DFT results

We ran DFT-LDA on Cu3S2Se [#187] (-4.5% biaxial strain in the (0001) plane) and found that its volume is 15.8 Å³ per atom.

When the magnesium copper selenide MgCu2Se2 [#115] (+0.5% uniaxial strain along [100]) is calculated with DFT (PBE), the volume is 20.3 Å³ per atom.

We ran SevenNet-0+D3(BJ) (machine-learned potential) on the yttrium aluminum nitride YAl2N3 [#36] (-1% uniaxial strain along [010]) and found that its volume is 12.3 Å³ per atom.

When Be5Fe2Al4 [C2/m] (+1.2% biaxial strain in the (001) plane) is calculated with DFT (PBE), the volume is 11.5 Å³ per atom.

When the tungsten molybdenum nitride WMo7N8 [#8] (-3% biaxial strain in the (010) plane) is calculated with r2SCAN meta-GGA, the volume is 9.8 Å³ per atom.

We ran PET-MAD-S 1.6 (machine-learned potential) on BGaNSb [#160] (at 3 GPa) and found that its volume is 14.8 Å³ per atom.

When the aluminum indium gallium nitride AlIn2Ga3N6 [#8] (+1% uniaxial strain along [100]) is calculated with PET-OMAD-S (machine-learned potential), the volume is 12.6 Å³ per atom.

When SnSi2O6 [C222] (+3% uniaxial strain along [010]) is calculated with PET-OMat-S (machine-learned potential), the volume is 16.7 Å³ per atom.

We ran DFT (PBEsol) on the lead zinc oxide PbZnO2 [#129] (+1% biaxial strain in the (001) plane) and found that its volume is 17.8 Å³ per atom.

We ran DFT (PBE) on the barium bismuth niobium oxide Ba2BiNbO6 [#225] and found that its volume is 16.3 Å³ per atom.

We ran SevenNet-l3i5 (machine-learned potential) on MnFe2Co8Ni [Cmm2] (-2.4% biaxial strain in the (001) plane) and found that its volume is 11.1 Å³ per atom.

We ran GFN1-xTB (tight binding) on Nb [Im-3m] (+1.5% biaxial strain in the (001) plane) and found that its volume is 19.3 Å³ per atom. Measurements on unstrained Nb (Im-3m) find a volume of 17.98 Å³/atom (diffraction).

When L10 CuNi (+2% uniaxial strain along [100]) is calculated with DFT (PBEsol), the volume is 10.9 Å³ per atom.

When the manganese cadmium zinc oxide MnCd2ZnO4 [#156] is calculated with DFT (PBEsol), the volume is 14.2 Å³ per atom.

When O4SiTi [#109] (-0.75% biaxial strain in the (100) plane) is calculated with MACE-MPA-0 (machine-learned potential), the volume is 9.2 Å³ per atom.

When GaBi [Pm-3m] is calculated with MACE-MPA-0 (machine-learned potential), the volume is 25.6 Å³ per atom.

We ran PET-OMAD-S (machine-learned potential) on intermetallic IrAl3 [#221] and found that its volume is 14.3 Å³ per atom.

When hexagonal diamond Si [P63/mmc] is calculated with modified Tersoff (force field), the volume is 20.1 Å³ per atom. In the lab, Si (Fd-3m) shows a volume of 20.02 Å³/atom (diffraction).

When Na2Te [Fm-3m] is calculated with DFT (PBE), the volume is 33.0 Å³ per atom. As measured, it has a volume of 32.60 Å³/atom (diffraction).

When intermetallic NiPd [#166] is calculated with PET-OMat-S (machine-learned potential), the volume is 13.3 Å³ per atom.

When the platinum palladium silicide PtPdSi2 [#26] is calculated with DFT (PBE), the volume is 15.4 Å³ per atom.

When Al5BN5P [#156] is calculated with DFT-LDA, the volume is 10.6 Å³ per atom.

We ran DFT (PBE) on Ruddlesden–Popper O10Sr4V3 (-0.5% biaxial strain in the (001) plane) and found that its volume is 12.2 Å³ per atom.

When the magnesium zinc oxide MgZnO2 [#160] (-0.75% biaxial strain in the (10-10) plane) is calculated with PET-OMAD-S (machine-learned potential), the volume is 11.8 Å³ per atom.

When the cadmium cobalt oxide CdCo2O3 [#12] (-1% biaxial strain in the (001) plane) is calculated with DFT (PBE), the volume is 10.6 Å³ per atom.

When calomel (ClHg) (-1% biaxial strain in the (100) plane) is calculated with r2SCAN+D3(BJ), the volume is 27.2 Å³ per atom. Measurements on unstrained ClHg (I4/mmm) find a volume of 27.35 Å³/atom (diffraction).

We ran DFT (PBEsol) on the cadmium zinc sulfide CdZnS2 [#8] and found that its volume is 21.7 Å³ per atom.

When Cr2OSI2 [Pmm2] (at 1 GPa) is calculated with rev-vdW-DF2, the volume is 22.2 Å³ per atom.

We ran PET-OMat-S+D3(BJ) (machine-learned potential) on Br2Cl2Nb [#8] (at 6 GPa) and found that its volume is 22.2 Å³ per atom.

We ran SevenNet-0 (machine-learned potential) on the titanium chromium nitride Ti2CrN3 [#164] (+3% uniaxial strain along [0001]) and found that its volume is 9.7 Å³ per atom.

When intermetallic Pd2AgBi [#225] is calculated with PET-OMAD-S (machine-learned potential), the volume is 17.6 Å³ per atom.

When beta-SnSe [Cmcm] (-2% uniaxial strain along [100]) is calculated with rev-vdW-DF2, the volume is 26.6 Å³ per atom. Experimentally, unstrained SnSe (Fm-3m) has a volume of 27.27 Å³/atom (diffraction).